{"compound": "tetragonal AlCuMgS4Zn", "space_group": "I-4, #82", "method": "LDA", "atomic volume [Å³/atom]": 19}
{"compound": "NbPt4", "space_group": "I4/m", "method": "HSEsol", "atomic volume [Å³/atom]": 15}
{"compound": "Hf2SnPtSe8", "space_group": "P3m1", "method": "rVV10", "atomic volume [Å³/atom]": 25}
{"compound": "Sc2Se3", "space_group": "Immm", "system": "+0.5% uniaxial strain along [010]", "method": "PET-OMat-S (machine-learned potential)", "atomic volume [Å³/atom]": 25}
{"compound": "orthorhombic Cl2Si", "space_group": "Pnma, #62", "lab value": "Cl2Si (C2/c): volume = 30.35 Å³/atom (293 K, diffraction)", "method": "HSE06+D3", "atomic volume [Å³/atom]": 29}
{"compound": "half-Heusler AsCoZr", "system": "-1.2% biaxial strain parallel to (001)", "method": "HSE06", "atomic volume [Å³/atom]": 16}
{"compound": "Hg4CdSe2Te3", "space_group": "Imm2", "system": "+1% biaxial strain in the (010) plane", "method": "PET-OMat-S (machine-learned potential)", "atomic volume [Å³/atom]": 35}
{"compound": "orthorhombic Hf2N2Se", "space_group": "Immm, #71", "method": "PBEsol", "atomic volume [Å³/atom]": 17}